Simulation summary

Task: estimate the OFR2 result for GeSi7 (P3m1) (-0.5% biaxial strain in the (10-10) plane).
Answer: volume 20 Å^3/atom

Task: estimate the GAM result for rhombohedral ordered CdS₀.₆Te₀.₄ (R3m).
Answer: enthalpy of formation -0.4 eV per atom

Q: What does r²SCAN give for rhombohedral Cd₃Pb₂STe₄ (R3m)?
A: The electron band mass is 0.49 m_0.

Q: What does v2-sregTM give for trigonal Sn₇Ge₄Si (P3m1)?
A: The calculated band gap is 0.0 eV.

Q: What does GGA-PBEsol give for SnS (Fm-3m) (on the lattice of ZnS)?
A: The mean distance to the closest neighbouring atom is 2.509 Å and the average nearest-neighbor distance at the 6-coordinate Sn site is 2.509 Å.

Q: What does HSE give for cubic Ge₃As₄ (P-43m) (on the lattice of Sn3As4)?
A: The calculated band gap is 0.3 eV.

Q: What does GGA-PBEsol give for tetragonal MnCo (P4/mmm)?
A: The calculated band gap is 0.0 eV.

Q: What does r²SCAN give for alpha-germanium telluride (at 0.5 GPa) (remark: doubtful)?
A: The in-plane (⊥ c) lattice thermal conductivity at 300 K is 4.332 W/(m K).
Experimentally, GeTe (rhombohedral, R3m) has a thermal conductivity of 8 W/(m K) (300 K, total, p-type with high carrier concentration).

Q: What does r²SCAN give for monoclinic Ba₄Sr₆PdPt (C2/m)?
A: The average DOS within approximately ±0.4 eV of the Fermi level is 0.959 states/eV per atom, the maximum phonon frequency at Γ (simulation cell) is 139.6 cm-1 and the mixing enthalpy with respect to Immm Ba₂Sr₃Pd and Immm Ba₂Sr₃Pt is -0.892 meV/atom.

Task: estimate the r²SCAN result for monoclinic ordered Mg₀.₅Cd₀.₂₅Hg₀.₂₅Se (Pm) (+0.5% biaxial strain in the (100) plane).
Answer: calculated lowest direct band-gap energy E_dir 1.265 eV

Task: estimate the HSE result for rhombohedral ScAl₂CNO (R-3m) (+1.5% uniaxial strain along [11-20]).
Answer: calculated lowest direct band-gap energy E_dir 1.964 eV, E(ε) − E(0) 2.617 meV/atom and σ (uniaxial, tension positive) 5.012 GPa

Task: estimate the r²SCAN result for Ba2ScO3Cl (P4/nmm).
Answer: static dielectric constant 16

Task: estimate the r2SCAN+rVV10 result for monoclinic Mg₂CuInSe₄ (Cm) (remark: doubtful: the gap is so narrow that the bands may be inverted).
Answer: hole effective mass (harmonic mean over directions) 0.297 m_0

Q: What does HSE give for orthorhombic bismuth diselenide (BiSe₂) (Ibam) (remark: without LO-TO splitting)?
A: The highest phonon wavenumber at q = 0 (without LO–TO splitting) is 162 cm-1.

Task: estimate the vdW-DF3-opt2 result for CdAl2S4 (R-3m).
Answer: volume 21 Å^3/atom
In the lab, CdAl2S4 (I-4) shows a volume of 22.82 Å³/atom (diffraction).

Q: What does MACE-MPA-0 (machine-learned potential) give for monoclinic rubidium ozonide (RbO₃) (P2₁) (remark: doubtful: it relaxed to a cell whose proportions differ from the given one's by over 8%; without LO-TO splitting)?
A: The highest phonon wavenumber at q = 0 (without LO–TO splitting) is 970 cm-1.